Simulation summary

Compound, Symmetry, System, Method, Remark, Result, measured
Zn4CdS4Se, R3m, -, r²SCAN, -, E_form -0.9 eV atom⁻¹, -
CdAl4P4Te, R3m, "+2% uniaxial strain along [11-20], other dimensions held", LDA, doubtful: the gap is so narrow that the bands may be crossed or inverted, calculated band gap E_g 0.1 eV, -
lithium niobate-type TiMgO3, -, "+2% (10-10) biaxial strain, out-of-plane dimension fixed", rigid-ion Morse (force field), -, E_strain 11.13 meV/atom; average of the two in-plane principal stresses (tension taken as positive) 8.245 GPa, -
VB2, R-3m, -, LDA (VWN), -, calculated band gap E_g 0.0 eV, "VB2 (P6/mmm): band gap 0 eV (a metal, no gap)"
B2AsN, P-4m2, "(001) biaxial strain, ε = +0.5%", r²SCAN+D3(BJ)-ATM, -, E_strain 0.674 meV/atom; average of the two in-plane principal stresses (tension taken as positive) 2.249 GPa, -
Zn3Mg2S5, R3m, shear strain of +3.38% between the [1-100] and [11-20] directions, BEEF-vdW, -, E_strain 2.055 meV/atom; τ 0.912 GPa, -
Al2AsSb, R3m, -, GGA-PBEsol, -, elastic stiffness c13 33.08 GPa; elastic stiffness c33 120.5 GPa; elastic stiffness c44 28.84 GPa; VRH Poisson's ratio 0.271; estimated Vickers hardness (empirical correlation) 4.980 GPa; v_L (polycrystal) 5.113 km/s, -
Pt2SnSe6, P-3m1, -, r²SCAN+D3(BJ), -, density of states N(E) averaged over approximately E_F ± 0.2 eV 0.086 states/eV per atom, -